Calculated properties

crystal, space group, case, measured, theory, remark, result
GaMnO5Sr2, Ima2, -, "ordered moment 3.16 μB (for Mn, neutron powder diffraction)", PBEsol, -, DOS within ~0.4 eV of E_F 0.079 states/eV per atom; spin polarization near the Fermi level 98.74 %; maximum local spin moment 3.319 μB
SiZr2, I4/mcm, -, -, optB88-vdW, -, DOS within ~0.4 eV of E_F 0.616 states/eV per atom
Ca2CuGa4Ni3, P-4m2, "neutral Ni vacancy (5-fold site), 30-site supercell", -, PBEsol, -, DOS within ~0.4 eV of E_F 0.577 states/eV per atom
Ca2Pt3RhSi4, C222, "As at the Si position (site 3 of 3), 1 out of 12", -, HISS, -, DOS within ~0.4 eV of E_F 0.274 states/eV per atom
AuCo2Hf5, I4/mcm, "neutral antisite Au on the Co sublattice, 32-site supercell", -, r2SCAN, -, DOS within ~0.4 eV of E_F 0.845 states/eV per atom
NiRhSb2Ti2, R3m, "Ga at the Sb position (next to 3 Ni, 1 Rh and 6 Ti), 1 out of 8", -, vdW-DF-cx, -, DOS within ~0.4 eV of E_F 0.772 states/eV per atom
Ir2Si, Pnma, "Cu at the Si position, Cu doping level: 25%", -, AM05, -, DOS within ~0.4 eV of E_F 0.631 states/eV per atom
Y5Sn3, P63/mcm, "As substituting for Sn, 1 in 12", -, r2SCAN, -, DOS within ~0.4 eV of E_F 0.598 states/eV per atom
B4MnNbTa, Imm2, "Zr at the Ta position, 1 out of 5", -, PBEsol, -, DOS within ~0.4 eV of E_F 0.331 states/eV per atom; spin polarization near the Fermi level 7.45 %; total spin moment m_s of the cell 10.65 μB; maximum local spin moment 2.062 μB
Al2Hf3Nb, P-3m1, -, -, MS-B86bl, -, DOS within ~0.4 eV of E_F 0.786 states/eV per atom
Fe2Si2U, I4/mmm, -, -, LDA, -, DOS within ~0.4 eV of E_F 1.260 states/eV per atom; maximum local spin moment 0.000 μB
PdTa5W4, P4/mmm, -, -, MS-B86bl, -, DOS within ~0.4 eV of E_F 0.752 states/eV per atom
In2NSc6, Fm-3m, "neutral H interstitial, 36-site supercell", -, optB88-vdW, -, DOS within ~0.4 eV of E_F 0.925 states/eV per atom
MgAu8Ga2, P-1, "neutral Ga-on-Au antisite (site 4 of 4), 33-atom cell", -, MS-B86bl, -, DOS within ~0.4 eV of E_F 0.269 states/eV per atom
AsBiHf4P2, P-6m2, "Y at the Hf position (3-fold site), 1 out of 16", -, r²SCAN+SOC, -, DOS within ~0.4 eV of E_F 0.313 states/eV per atom
CLa3Pb, R-3m, "Al at the Pb position, 1 out of 7", -, HISS, -, DOS within ~0.4 eV of E_F 0.381 states/eV per atom
Fr2AgTlI6, Fm-3m, "Mg substituting for Tl, 1 in 4", -, PBEsol, doubtful, DOS within ~0.4 eV of E_F 0.552 states/eV per atom
monoclinic CoSb2, P21/c, -, -, r2SCAN, -, DOS within ~0.4 eV of E_F 0.218 states/eV per atom
V15W, Cmmm, "Ti at the vanadium position (site 4 of 7), Ti doping level: 6.67%", -, r²SCAN+D3(BJ)-ATM+SOC, -, DOS within ~0.4 eV of E_F 1.556 states/eV per atom
BrO4Sb2Yb, P4/mmm, -, -, BEEF-vdW, -, DOS within ~0.4 eV of E_F 0.294 states/eV per atom
TaW7, R-3m, "neutral B interstitial, 32-site supercell", -, TM, -, DOS within ~0.4 eV of E_F 0.413 states/eV per atom
Ru7IrSi8, Fmmm, "neutral Ru vacancy (site 2 of 3), 32-atom cell", -, optB88-vdW, doubtful, DOS within ~0.4 eV of E_F 0.200 states/eV per atom
Al4Co2TaTi, P4mm, "neutral Ti vacancy, 32-site supercell", -, r²SCAN+rVV10, -, DOS within ~0.4 eV of E_F 0.656 states/eV per atom
Ag5Ca4Mg, P4/mmm, "Sr at the Ca position (8-fold site), 1 out of 16", -, vdW-DF-C09, -, DOS within ~0.4 eV of E_F 0.558 states/eV per atom
C6HfNb7Si2, P3m1, "P at the C position (site 2 of 6), P doping level: 16.7%", -, LDA+SOC, -, DOS within ~0.4 eV of E_F 0.427 states/eV per atom
InMgPt2, P4/mmm, "Ag at the Pt position, 1 out of 16", -, MS-PBEl, -, DOS within ~0.4 eV of E_F 0.333 states/eV per atom
Al4CoNiRu2, P4/mmm, "Pd at the Ru position (site 1 of 2), 1 out of 8", -, HSE06, -, DOS within ~0.4 eV of E_F 0.160 states/eV per atom
AuC2Ti4Zn, P-6m2, -, -, BEEF-vdW, -, DOS within ~0.4 eV of E_F 0.738 states/eV per atom
C2N5Nb4Ta3, P3m1, -, -, PBEsol, -, DOS within ~0.4 eV of E_F 0.366 states/eV per atom; shear modulus (VRH average) 212.3 GPa; Hill Young's modulus E_H 524.4 GPa; stiffness matrix element C11 593.0 GPa; stiffness matrix element C12 212.8 GPa; stiffness matrix element C13 136.8 GPa
TaNbCu3Al3, P4mm, "Au substituting for Cu (next to 2 Al, 6 Cu, 2 Nb and 2 Ta), 1 in 12", -, WC, -, DOS within ~0.4 eV of E_F 0.552 states/eV per atom
La5SbSi2, Fmmm, -, -, HSE06, "doubtful: the cells may differ in a second way, such as a distortion that only some of them made, so their differences needn't come from the stated change", DOS within ~0.4 eV of E_F 0.986 states/eV per atom
C5Ti8, R-3m, "Mn at the Ti position (3-fold site), 1 out of 16", -, HSE06, -, DOS within ~0.4 eV of E_F 0.334 states/eV per atom; spin polarization near the Fermi level 3.27 %; total spin moment m_s of the cell 2.851 μB; maximum local spin moment 3.562 μB